DFT results

| crystal | symmetry | system | functional | mean atomic volume [Å3/atom] | experimental value |
|---|---|---|---|---|---|
| BeCu2PbTe4 | C2 | - | SevenNet-0 (machine-learned potential) | 28.9 | - |
| Cu2InGaS4 | I-42m | P = 6 GPa | PBEsol | 18.3 | - |
| C6H8N2O3 | C2/c | - | r2SCAN+D3(BJ) | 8.8 | volume 9.15 Å³/atom (120 K, diffraction) |
| Pb4STe3 | P4/mmm | - | PET-OMat-S (machine-learned potential) | 33.5 | - |
| Ni5Cu7 | P3m1 | P = 4.5 GPa | EAM (force field) | 11.2 | - |
| Na4Y2ScInS8 | C2/m | - | r²SCAN | 21.6 | - |
| Nb4TiC3 | P63/mmc | P = 16 GPa | GAM | 12.2 | - |
| ScFeCo | Imma | - | SevenNet-l3i5 (machine-learned potential) | 13.7 | - |
| laitakarite (Bi4Se3) | R-3m | -1% biaxial strain in the (10-10) plane | CHGNet 0.3.0+D3(BJ) (machine-learned potential) | 30.1 | unstrained Bi4Se3 (R-3m): volume 30.08 Å³/atom (diffraction) |
| CoF2 | Pa-3 | spins parallel | PBEsol | 10.2 | CoF2 (P42/mnm): volume 11.69 Å³/atom (diffraction) |
| NaAlSiTe4 | I-4 | - | PBEsol | 33.9 | - |
| CaPdP | P63/mmc | -1% biaxial strain in the (10-10) plane | rMS-RPBEl | 20.2 | - |